DFT results

Calculations on Rh4CsGe3 (P4/mmm, #123) with r2SCAN+rVV10 yield a bulk modulus B of 60 GPa.

Calculations on Hg3Er2Na2 (I4/mmm, #139) with r2SCAN+rVV10 yield a bulk modulus B of 23 GPa.

With r2SCAN meta-GGA, we obtain for HfScSi2 (Amm2, #38) a bulk modulus B of 132 GPa.

With r2SCAN+U, we obtain for gamma-V2Cu2O7 a bulk modulus B of 82 GPa. Measurements on it find a bulk modulus of 67 GPa (give or take 8, at room temperature, by x-ray diffraction under pressure, on a single crystal).

With r2SCAN+rVV10, we obtain for NiSiTe (P213, #198) a bulk modulus B of 111 GPa.

Calculations on GaMo2WB3 (Cmcm, #63) with r2SCAN meta-GGA yield a bulk modulus B of 279 GPa.

Calculations on Cu6Ca7NaO12Cl4 (Amm2, #38) with r2SCAN+rVV10 yield a bulk modulus B of 91 GPa.

Calculations on stibnite-type Bi2S3 with r2SCAN+D4 yield a bulk modulus B of 34 GPa. Experimentally, it has a bulk modulus of 36.6 GPa (pressure-volume equation of state).

Calculations on GaCuLa4As2F2 (P63/mmc, #194) with DFT (PBEsol) yield a bulk modulus B of 76 GPa.

With r2SCAN meta-GGA, we obtain for VSi2 (Cmcm, #63) a bulk modulus B of 161 GPa. Experimentally, VSi2 (P6222) has a bulk modulus of 167.2 GPa (single crystal, Hill average of measured single-crystal elastic constants).

With r2SCAN+rVV10, we obtain for IrMgAc3 (Imm2, #44) a bulk modulus B of 43 GPa.

Calculations on CsCl-type CoZr with r2SCAN meta-GGA yield a bulk modulus B of 133 GPa. Experiment gives CoZr (Pm-3m) a bulk modulus of 140 GPa (polycrystal, 296 K, ultrasonic).

With r2SCAN meta-GGA, we obtain for Bi2BaO4 (P1, #1) a bulk modulus B of 38 GPa.

Calculations on Zn2(CO3)(OH)2 (P21/c, #14) with r2SCAN meta-GGA yield a bulk modulus B of 87 GPa.

With r2SCAN+rVV10, we obtain for Tl2Ba2Te3 (I213) a bulk modulus B of 22 GPa.

With r2SCAN meta-GGA, we obtain for Ru6Ca4O19 (I23, #197) a bulk modulus B of 106 GPa.

Calculations on CsLiNi12Sb2O18 (Cm) with r2SCAN+U yield a bulk modulus B of 92 GPa.

Calculations on Pd2Ta (I4/mmm, #139) with r2SCAN meta-GGA yield a bulk modulus B of 226 GPa.

Calculations on AlB2 (P6/mmm, #191) with DFT (PBEsol) yield a bulk modulus B of 191 GPa. Experimentally, it has a bulk modulus of 170 GPa.

With r2SCAN meta-GGA, we obtain for Al2PtNi (Fm-3m, #225) a bulk modulus B of 191 GPa.

With r2SCAN meta-GGA, we obtain for Y3KSi4 (Pmmn, #59) a bulk modulus B of 48 GPa.

With r2SCAN+D4, we obtain for LaC7 (C2/m) a bulk modulus B of 136 GPa.

With r2SCAN+rVV10, we obtain for Pt5CuAs (P4/mmm) a bulk modulus B of 225 GPa.

With r2SCAN meta-GGA, we obtain for GaBe2PN4 (I-42m, #121) a bulk modulus B of 229 GPa.

Calculations on YN3H6 (R-3, #148) with r2SCAN meta-GGA yield a bulk modulus B of 17 GPa.

Calculations on SiSe2 (P-3m1, #164) with r2SCAN+rVV10 yield a bulk modulus B of 40 GPa.

With r2SCAN meta-GGA, we obtain for WY6O12 (R-3, #148) a bulk modulus B of 156 GPa.

Calculations on Nb35MnN18 (Cm, #8) with r2SCAN meta-GGA yield a bulk modulus B of 263 GPa.

With r2SCAN meta-GGA, we obtain for ZrVSi (Pnma) a bulk modulus B of 146 GPa.

With r2SCAN meta-GGA, we obtain for AgBa2P (R-3m, #166) a bulk modulus B of 23 GPa.

Calculations on Ca3MgTe4O16 (P2) with r2SCAN meta-GGA yield a bulk modulus B of 97 GPa.

Calculations on GaRhNi8 (Cmmm, #65) with DFT (PBEsol) yield a bulk modulus B of 223 GPa.